Calculated properties

* WMg3O6 in P21/c: r²SCAN theoretical density 5.748 g cm⁻³, nearest-neighbor distance averaged over all atoms 1.954 Å, lattice parameter a 5.096 Å, lattice parameter b 5.295 Å, unit-cell parameter c 9.091 Å, conventional unit-cell parameter β 123.8 deg
* InNaSe2 in R-3m, Na_{In} (q = 0), 28-atom cell: GGA-PBEsol average outward relaxation of the first-neighbor shell around the defect 0.182 Å, max. displacement of host atoms 0.184 Å
* CaH2O2 in P-3m1, freestanding sheet, 4 layers: vdW-DF-cx energy of cleavage 0.5 J m⁻²
* nitratine (NaNO3) in R-3c, Si substituting for N, 1 in 6: r²SCAN substitution energy E_sub -3.8 eV
* SnGe3Se2Te2 in Cm: r²SCAN (remark: doubtful: it includes the strain energy of another functional's geometry) formation energy from the elements -0.1 eV/atom
* SnO2 (stannic oxide) in P3121, (0001) face, 6.3 Å film: GGA-PBEsol γ_surf 0.8 J m⁻²
* NbTaSSe3 in P3m1, Bi_{Se} (site 2 of 6), 1 in 18: PBE+D3(BJ) DOS within ~0.4 eV of E_F 0.627 states/eV per atom
* LiNaSe in F-43m: SCAN electron effective mass m* 0.28 m_0
* hexagonal niobium diboride(10-11) surface, 16.6 Å film: r²SCAN γ_surf 1.8 J m⁻²
* GaAl in Cm, (010) surface, 8.9 Å film: GGA-PBEsol work function φ 4.0 eV
* CdI2-type ferrous bromide, freestanding sheet, 5 layers: r2SCAN+rVV10 total magnetic moment per atom 1.3 μ_B/atom
* NbZr3C4(11-20) surface in R-3m, 6.6 Å film: SevenNet-0 (machine-learned potential) γ_surf 2.9 J m⁻²
* Sn3HfS8 in R-3m, Sb_{S} (next to 3 Sn), 1 in 32: HSE calculated largest E_g near the Fermi energy 0.644 eV, calculated occupied-unoccupied gap 0.644 eV, total spin magnetic moment of the cell 1 μ_B, maximum atom-resolved spin moment 0.245 μ_B
* Al2CuAgO4 in P-6m2: GGA-PBE bulk elastic modulus 161 GPa
* PbHg2Sn2S5 in I4/mmm: PET-OMat-S (machine-learned potential) (remark: doubtful: the cell's symmetry or starting geometry may have kept it from a lower structure) formation energy from the elements -0.3 eV/atom
* Al6Te3SeS2, freestanding sheet: LAK (remark: doubtful) electron affinity χ 3.3 eV
* LuTaO4 (lutetium orthotantalate) in Pc, (0 1 0) face, 15.1 Å film: PBE+rVV10L (remark: doubtful: it includes the strain energy of another functional's geometry) γ_surf 0.8 J m⁻²
* BN (boron nitride) in F-43m, (1 1 0) face, 8.9 Å film: HSE06@PBE calculated minimum direct band gap 4.229 eV; vs measured: BN (hexagonal (layered), P63/mmc): smallest direct gap 6.42 eV (film, 300 K, photocurrent excitation spectroscopy)
* ordered Hf0.5Ti0.5N in Pmmn, vanadium incorporated on the Ti sublattice, 1 in 8: GGA-PBE DOS within ~0.4 eV of E_F 0.377 states/eV per atom
* TaWMo2S8 in Cm, sheet, 2 layers: rev-vdW-DF2 DOS within ~0.2 eV of E_F 0.312 states/eV per atom
* Sr2Si in Pnma, P substituting for Si, 12.5% P: GGA-PBEsol lattice parameter a 7.930 Å, lattice parameter b 5.069 Å, unit-cell parameter c 9.499 Å, mean distance between the dopant and its 9 nearest neighbours 3.360 Å, lattice volume change on a per-atom basis -0.891 %
* ordered MgS0.8Se0.2 in I-4m2, P_{S} (site 2 of 2), 25% P: GGA-PBEsol (remark: doubtful) total spin magnetic moment of the cell 0.333 μ_B, maximum atom-resolved spin moment 0.132 μ_B
* Al3Ga2ScN6 in Cm, V_{N} (q = 0) (site 2 of 6), 36-atom cell, from the pure elements: LDA (remark: doubtful: it includes the strain energy of another functional's geometry) formation enthalpy 4.8 eV
* NbHfS4 in P2/m, freestanding sheet, 4 layers: rev-vdW-DF2 work function φ 5.7 eV